DFT results

Q: What does r²SCAN+rVV10 give for Ba$_{2}$ZrSe$_{4}$ (I4/mmm)?
A: The calculated band gap is 0.56 eV.

Q: What does HSE06 give for Cs2MgSiO4 (I-4)?
A: The calculated band gap is 5.99 eV.

Q: What does HSE06 give for Nd$_{3}$AgSiS$_{7}$ (P6$_{3}$) (remark: 4f levels left out)?
A: The calculated band gap is 2.59 eV.

Task: estimate the r2SCAN result for NaCaAlF6 (P312).
Answer: calculated band gap 8.12 eV

Task: estimate the HSE06 with spin-orbit coupling result for Tl$_{3}$TaSe$_{4}$ (I-43m).
Answer: calculated band gap 2.35 eV

Task: estimate the r²SCAN+rVV10 result for ScHf$_{2}$Se$_{6}$ (P-31m).
Answer: calculated band gap 0.00 eV

Task: estimate the HSE06 result for NaPa$_{3}$O$_{8}$ (C2/m).
Answer: calculated band gap 4.70 eV

Task: estimate the r²SCAN+rVV10 result for ikunolite (Bi4S3) (R-3m).
Answer: calculated band gap 0.00 eV

Task: estimate the r2SCAN result for MgTl$_{3}$ (Pm-3m).
Answer: calculated band gap 0.00 eV

Task: estimate the HSE06 result for BiSeI (Pnma).
Answer: calculated band gap 2.13 eV
Experiment gives it an optical gap of 1.29 eV (roughly, at an unstated temperature, by diffuse reflectance, on a single crystal).

Q: What does r2SCAN give for Tl$_{2}$CdSnSe$_{4}$ (I-42m)?
A: The calculated band gap is 1.05 eV.
Measurements on it find a band gap of 1.39 eV (optical).

Task: estimate the r2SCAN result for La$_{3}$Ir$_{4}$Ge$_{13}$ (Pm-3n).
Answer: calculated band gap 0.00 eV